Calculated properties

[DFT (r2SCAN)] Ga2Se2Te (I41md), -1% uniaxial strain along [001]: volume = 29.0 Å³/atom; vs experimental value: unstrained Ga2Se2Te (I41md): volume = 28.26 Å³/atom (diffraction)
[rVV10] Sn2TaSe4Te2 (C2/m), +0.5% biaxial strain in the (001) plane: volume = 28.5 Å³/atom
[DFT-PBEsol] AlGa2As3 (P3m1), at 2 gigapascals: volume = 22.2 Å³/atom
[DFT-PBEsol] AuSn2I7 (P-1): volume = 36.7 Å³/atom
[DFT (LDA)] ordered In0.4Al0.6P (I-4m2), at 3 gigapascals: volume = 21.1 Å³/atom
[hybrid DFT (HSE06)] La4Ti2MgZnN2 (I4/mmm): volume = 23.2 Å³/atom
[DFT (r2SCAN)] MnBaSO (P21/m), -1% isotropic strain within the (010) plane: volume = 19.8 Å³/atom
[r2SCAN+D3(BJ)] ordered HfS0.5Se0.5Te (Pm): volume = 27.3 Å³/atom
[DFT (LDA)] CBrN (Pmmn), at 8 gigapascals: volume = 14.5 Å³/atom
[mBEEF] Nb2WMo (P4/mmm): volume = 16.3 Å³/atom
[DFT (LDA)] MoNaCs2F6 (Fm-3m): volume = 15.8 Å³/atom
[hybrid DFT (HSE06)] ScPtAg2 (P4/mmm), at 10 GPa: volume = 16.4 Å³/atom
[DFT (r2SCAN)] PtCu5 (P4/mmm): volume = 12.2 Å³/atom
[DFT (r2SCAN)] Sr4N2Se (Cmcm): volume = 24.1 Å³/atom
[PET-OMat-S (machine-learned potential)] Co2MnMg (P4/mmm), -1.5% isotropic strain within the (001) plane: volume = 12.4 Å³/atom
[PET-MAD-S 1.6 (machine-learned potential)] Zn6S5Se (C2/m): volume = 16.6 Å³/atom
[rev-vdW-DF2] SbS2 (C2/m): volume = 25.5 Å³/atom
[r2SCAN+SOC] ordered Cd0.8Mg0.2S (I-4m2): volume = 24.8 Å³/atom
[r2SCAN-L] Al9HfTa2 (Fmmm): volume = 16.0 Å³/atom
[r2SCAN+SOC] GaAgZr2 (P4/mmm): volume = 19.1 Å³/atom
[DFT-PBEsol] ordered Cd0.625Hg0.375S (P3m1): volume = 25.0 Å³/atom
[BEEF-vdW] MgHfAgZn (F-43m): volume = 18.6 Å³/atom
[PET-OMat-S (machine-learned potential)] ZnSe (Fm-3m), +2% biaxial strain in the (001) plane: volume = 19.9 Å³/atom; vs experimental value: unstrained ZnSe (F-43m): volume = 22.76 Å³/atom (diffraction)
[PBE0] SnGaAlMgAs4 (I-4): volume = 25.1 Å³/atom
[r2SCAN+rVV10] WNbS4 (C2/m): volume = 18.6 Å³/atom
[DFT (r2SCAN)] HgGa2S2Se2 (C2), at 2 GPa: volume = 23.4 Å³/atom
[DFT-PBEsol] o-HfO2 (Pca21), -2% isotropic strain within the (001) plane: volume = 10.7 Å³/atom; vs experimental value: unstrained HfO2 (P21/c): volume = 11.53 Å³/atom (diffraction)
[DFT (r2SCAN)] AgSrO2 (Cmmm): volume = 15.3 Å³/atom
[HISS] ordered Mg0.2Hg0.6Zn0.2Te (R3m), at 4.5 gigapascals: volume = 30.5 Å³/atom
[hybrid DFT (HSE06)] GaAgTe2 (R3m): volume = 31.5 Å³/atom; vs experimental value: GaAgTe2 (I-42d): volume = 29.51 Å³/atom (diffraction)
[hybrid DFT (HSE06)] LaIrAs (I41md), +1% biaxial strain in the (100) plane: volume = 22.0 Å³/atom
[DFT-PBEsol] MoIr3 (P63/mmc), +0.75% biaxial strain in the (0001) plane: volume = 14.4 Å³/atom; vs experimental value: unstrained MoIr3 (P63/mmc): volume = 14.29 Å³/atom (diffraction)